How well do first-principles methods describe C7H3BrFNO3 (P21)?

Volume: experiment: 12.48 Å³/atom (173 K, diffraction) | calculated: r2SCAN+rVV10 11.85 Å³/atom